Computed values

1. Ta2N (space group P-3m1, trigonal), uniaxial ε_[0001] = -3.6%, ε⊥ = 0: DFT (PBEsol) mean density of states in a window of roughly ±0.2 eV centred on EF 0.350 states/eV per atom, mean Fermi velocity ⟨vF⟩ 6.886 10⁵ m/s, E_strained − E_unstrained 26.77 meV/atom, σ_uniaxial (tensile > 0) -18.69 GPa
2. Heusler MnNi2Ge (space group Fm-3m, cubic), under 10 GPa pressure: SCAN net magnetic moment μ 1.05 Bohr magnetons per atom
3. KBiZr2O6 (space group C2/m, monoclinic), +1.5% biaxial strain parallel to (010): DFT (PBEsol) theoretical lowest direct band-gap energy E_dir 2.975 eV
4. wurtzite ZnS (space group P63mc), +0.5% uniaxial strain along [0001]: MS2 cell volume per atom 19.6 Å³ per atom; vs experiment: unstrained ZnS (P63mc): volume 19.81 Å³/atom (diffraction)
5. HfZrS4, 2D form, uniaxial Δa/a0 = +3.6% at fixed transverse dimensions, with a the shortest lattice vector: DFT (LDA) ionisation energy 6.62 eV
6. CeB3C3 (space group R3m, rhombohedral), +3% biaxial strain parallel to (0001): DFT (PBEsol) theoretical energy gap 0.00 eV
7. K2S3 (space group Cmc21, orthorhombic): r2SCAN+D3(BJ)-ATM (remark: without LO-TO splitting) top zone-centre optical mode 464 cm^-1
8. GeTiO4 (space group F-43m): PET-OMat-S (machine-learned potential) isotropic aggregate VP 7.567 km s⁻¹, transverse acoustic velocity vT in polycrystalline form 3.128 km s⁻¹, elastic-constant Debye temperature TD 369.8 K
9. In2GaAlO6 (space group Cm, monoclinic), -1% biaxial strain parallel to (001): SevenNet-l3i5+D3(BJ) (machine-learned potential) cell volume per atom 11.7 Å³ per atom
10. Al2AsSb (space group P4/mmm, tetragonal), under 1 GPa pressure: DFT (r2SCAN) change in cell volume -1.289 %
11. ilmenite-type LiNbO3: DFT (PBE) formation energy from the elements -2.57 eV/atom; vs experiment: LiNbO3 (rhombohedral, R3c): formation enthalpy -1342 kJ/mol (powder, 298 K, oxide melt solution calorimetry with thermochemical cycle)
12. PtAu (space group P4/mmm, tetragonal): EAM (force field) lowest zone-center optical phonon frequency (negative if imaginary) 102.6 cm^-1
13. Ga3TeSeS, 2D form, biaxially strained in plane by +3%: DFT (r2SCAN) ionisation energy 5.79 eV
14. NaLaZr2O6 (space group Imm2, orthorhombic): DFT (PBEsol) cell volume per atom 13.4 Å³ per atom
15. polarite (BiPd), biaxially strained by +1.6% in the (100) plane, cell otherwise fixed: WC mean density of states in a window of roughly ±0.4 eV centred on EF 0.454 states/eV per atom
16. Ga3PAsSb (space group P3m1, trigonal): DFT (PBE) bulk elastic modulus 57 GPa